crystal, symmetry, case, measured, theory, remark, average volume per atom [Å^3/atom]
Bi6Se4S2Te3, "C2/m, monoclinic", -, -, PET-MAD-S 1.6+D3(BJ) (machine-learned potential), -, 30.1
VSSe, "Cm, monoclinic", -, -, rev-vdW-DF2, -, 18.4
Hf2CrMn, "Fm-3m, cubic", -1% [111] uniaxial strain, -, MACE-MPA-0 (machine-learned potential), -, 16.3
beta-Y2NCl3, "C2/m, monoclinic", -1.2% [010] uniaxial strain, unstrained Y2NCl3 (C2/m): volume 21.86 Å³/atom (diffraction), PET-OMAD-S (machine-learned potential), -, 22.0
Fe6PtPd, "Fm-3m, cubic", -, -, WC, -, 12.4
Mn5B2, C2/c, -, -, r²SCAN, doubtful, 10.7
Sc2In3YN6, P3m1, -, -, LDA, -, 12.2
V3Al, Cmcm, -, -, HSE, -, 13.5
MgZnGeO4, "Cm, monoclinic", -, -, MACE-MPA-0+D3(BJ) (machine-learned potential), -, 11.4
Pd8Ni3Pt, "P1, triclinic", -0.8% [100] uniaxial strain, -, r²SCAN, -, 14.2
Ag7Au2, I4/mmm, -, -, GGA-PBEsol, -, 16.7
PtIn2, "I4/mcm, tetragonal", -, PtIn2 (Fm-3m): volume 21.48 Å³/atom (diffraction), SCAN+rVV10, -, 19.8
Ru2AgCu5, "P3m1, trigonal", -, -, r²SCAN, -, 13.0
Zr2TiS6, "P-31m, trigonal", ordered P-31m structure with 33% unlike-atom pairs, -, rev-vdW-DF2, -, 21.2
Pd8Te, "I4/mmm, tetragonal", +1.5% [110] uniaxial strain, -, r²SCAN, -, 15.6
PdCoNi2Ge2, "P-6m2, hexagonal", -, -, r²SCAN, -, 12.4
Zr2FeGaC, "P4/mmm, tetragonal", -, -, GGA-PBEsol, not the ground state, 15.1
YSc2Al2N5, "C2/m, monoclinic", -1% equibiaxial strain in (001), -, GGA-PBEsol, -, 10.6
rhombohedral LaGaO3, R-3c, at 1.5 GPa, LaGaO3 (R-3c) at ambient pressure: volume 11.91 Å³/atom (diffraction), SevenNet-l3i5+D3(BJ) (machine-learned potential), -, 11.8
B2 VRu, Pm-3m, started as P4/mmm, volume 13.37 Å³/atom (diffraction), LDA, -, 12.8
PtPd3Ni4, "I4/mmm, tetragonal", +3% equibiaxial strain in (001), -, GGA-PBEsol, -, 12.8
ScPd2Sb, "P63/mmc, hexagonal", -, -, r2SCAN+SOC, -, 18.6
Tl2CrFCl3, "Immm, orthorhombic", -, -, r²SCAN, -, 24.6
Zr5NbC5, C2/m, +1.5% uniaxial strain along [001], -, r²SCAN, -, 13.9